Ga6S7 (space group P-3m1, No. 164) by r²SCAN → heat of formation -0.76 eV/atom
Na3Ge2Cl7 (space group P1, No. 1) by r2SCAN+rVV10 → total (electronic + ionic) dielectric constant 10.3
KTeSe (space group I-42d, No. 122) by r2SCAN+rVV10 → heat of formation -0.78 eV/atom
YbGaSn (space group P63/mmc, No. 194) by r²SCAN → density 8.15 g/cm3, ΔE vs. competing phases -3 meV atom⁻¹, cohesive energy 3.31 eV/atom, N(E_F) 0.24 per eV per atom
Mg3PbO (space group Pm-3m) by GGA-PBEsol → ω_ln 13.0 meV, λ⟨ω²⟩ 90 meV²
CsHF2 (space group Pmn21, No. 31) by r²SCAN → cell volume per atom 19.4 Å^3/atom
LiAl(CN2)2 (space group Pbcn, No. 60) by r2SCAN+D4 → total (electronic + ionic) dielectric constant 9.7
LiMgPtCu (space group F-43m, No. 216) by r²SCAN → cell volume per atom 14.0 Å^3/atom
VSiB (space group Cmcm, No. 63) by r²SCAN → calculated E_gap 0.00 eV
NbOCl3 (space group Imm2, No. 44) by r2SCAN+D4 → cell volume per atom 24.7 Å^3/atom [measured: NbOCl3 (P-421m): volume = 23.43 Å³/atom (diffraction)]
GaGeP (space group Pmn21) by r2SCAN, averaged at 300 K → average effective mass of holes 0.18 m_e
3R-AgGaO2 by r2SCAN+rVV10 → magnetization M 0.00 μB per atom